First-principles data

1. tetragonal LaAgSb2 (lanthanum silver antimonide) (P4/nmm, #129): HSEsol lattice constant a 4.349 Å, lattice constant c 10.853 Å; vs observed: a = 4.394, c = 10.868 Å (tetragonal layered, single crystal, 240 K, single-crystal X-ray diffraction)
2. hexagonal tungsten tetraboride (WB4) (P63/mmc, #194): SCAN lattice constant a 2.939 Å, lattice constant c 10.926 Å
3. A15 trimolybdenum silicide (Pm-3n, #223): PBE bulk modulus 250 GPa
4. Ca3Al2Si3O12 garnet: optB86b-vdW elastic constant C33 308 GPa, elastic constant C44 97.6 GPa, elastic constant C66 97.6 GPa; vs observed: C44 = 104.6 GPa (grossular, garnet, single crystal, 298 K, 99 mol% grossular)
5. monoclinic Ba2B6O9(OH)4 (P21, #4): PBE0 volume 10.0 Å³ per atom; vs observed: volume = 9.86 Å³/atom (296 K, diffraction)
6. orthorhombic molybdenum boron carbide (Mo2BC) (Cmcm, #63): HSEsol isotropic shear modulus 223 GPa, isotropic Young's modulus 557 GPa, isotropic Poisson's ratio 0.249, elastic constant C11 626 GPa, elastic constant C12 232 GPa, elastic constant C13 243 GPa; vs observed: Young's modulus = 460 GPa (orthorhombic)
7. hexagonal Sc5Ga3 intermetallic (P63/mcm, #193): RPBE lattice constant a 8.191 Å, lattice constant c 6.019 Å; vs observed: a = 8.067, c = 6.036 Å (Si3Mn5 type)
8. iridarsenite (iridium diarsenide): PBEsol lattice constant a 6.059 Å, lattice constant b 6.076 Å, lattice constant c 6.170 Å, cell angle β 113.16 degrees; vs observed: a = 6.055, b = 6.072, c = 6.159 Å (powder, on the paper's own axes)
9. cubic aluminum monophosphide: MS2 theoretical band gap 1.99 eV; vs observed: band gap = 2.45 eV (zincblende, 298 K, indirect)
10. fergusonite lanthanum orthoniobate: LDA volume 13.2 Å³ per atom; vs observed: volume = 13.95 Å³/atom (diffraction)
11. Au2HfAl (Fm-3m): rev-vdW-DF2 formation energy -0.53 eV per atom
12. beryllonite (NaBePO4) (P21/c): r2SCANh electronic permittivity 2.39
13. defect chalcopyrite mercury gallium sulfide (I-4, #82), on the r2SCAN structure: HSE06 with spin-orbit coupling theoretical least direct gap 2.63 eV; vs observed: smallest direct gap = 2.85 eV (single crystal, 300 K, approximate, onset of direct transitions, Schottky barrier photosensitivity spectrum)
14. rock salt lead monoselenide: r2SCAN+rVV10 formation energy -0.67 eV per atom; vs observed: formation enthalpy = -102.9 kJ/mol (298 K)
15. rock salt ytterbium monoarsenide: optB86b-vdW isotropic shear modulus 32.5 GPa, isotropic Young's modulus 83.3 GPa, isotropic Poisson's ratio 0.281, elastic constant C11 160 GPa, elastic constant C12 14.8 GPa, elastic constant C13 14.8 GPa; vs observed: C11 = 250.5 GPa (NaCl structure, single crystal, Brillouin scattering), C12 = 147.8 GPa (NaCl structure, single crystal, Brillouin scattering)
16. 2-manganese tetraphosphide (P-1, #2): HSE06 lattice constant a 5.070 Å, lattice constant b 5.783 Å, lattice constant c 5.827 Å, cell angle α 107.44 degrees, cell angle β 115.95 degrees, cell angle γ 93.79 degrees; vs observed: a = 5.861, b = 5.104, c = 5.836 Å (diffraction, on the paper's own axes)
17. chalcopyrite silver indium disulfide (I-42d, #122), on the r2SCAN structure: LC-ωPBE theoretical least direct gap 6.27 eV; vs observed: band gap = 1.87 eV (tetragonal chalcopyrite)
18. Cs2ZnGe3Se8 (P212121): PBE0 theoretical band gap 3.17 eV; vs observed: band gap = 2.31 eV (orthorhombic)
19. rhombohedral manganese selenophosphate (MnPSe3) (R-3, #148): r2SCAN theoretical band gap 1.66 eV; vs observed: optical gap = 2.5 eV
20. monoclinic Ag2MoI4O14 (C2/c, #15): r2SCANh theoretical band gap 3.06 eV
21. hexagonal PbTaSe2 (lead tantalum selenide) (P-6m2, #187): rev-vdW-DF2 lattice constant a 3.457 Å, lattice constant c 9.430 Å; vs observed: a = 3.447, c = 9.353 Å (295 K, powder X-ray diffraction)
22. LiEuPSe4 (Ama2): r2SCAN+rVV10 cohesive energy 3.67 eV per atom
23. α-Ta5Si3 (I4/mcm): optB88-vdW formation energy -0.52 eV per atom; vs observed: formation enthalpy = -335.4 kJ/mol
24. rock salt barium monoselenide (Fm-3m, #225): r2SCAN+D3 lattice constant a 6.611 Å; vs observed: a = 6.6 Å
25. monoclinic Hg3Se2Br2 (C2/m, #12): PBE+D3 formation energy -0.34 eV per atom
26. zinc-blende BP (F-43m): PBEsol, Reuss's bound at 300 K, on the crystal relaxed again in that bulk modulus 165 GPa; vs observed: bulk modulus = 173 GPa (zinc blende, elastic measurements)
27. tetragonal titanium dodecaberyllide (TiBe12) (I4/mmm, #139): HSE06+D3 bulk modulus 143 GPa; vs observed: bulk modulus = 123 GPa
28. monoclinic KEuGeS4 (P21, #4): HSEsol lattice constant a 6.539 Å, lattice constant b 6.652 Å, lattice constant c 8.579 Å, cell angle β 107.17 degrees
29. cotunnite-type tin dichloride (Pnma, #62): PET-OMat (a learned potential that was trained on PBE), at its own relaxed structure and not DFT's volume 30.8 Å³ per atom; vs observed: volume = 26.49 Å³/atom (diffraction)
30. scheelite-type strontium molybdate(VI) (I41/a, #88): BEEF-vdW (remark: without LO-TO splitting) highest zone-center phonon 862 cm⁻¹; vs observed: highest zone-centre phonon = 886 cm⁻¹ (powder, FT-Raman)
31. cubic LaIn3 intermetallic (Pm-3m, #221): B3LYP formation energy -0.53 eV per atom; vs observed: formation enthalpy = -49.94 kcal/mol (AuCu3 type, 298 K, DTA)
32. skutterudite LaRu4Sb12: LDA formation energy -0.38 eV per atom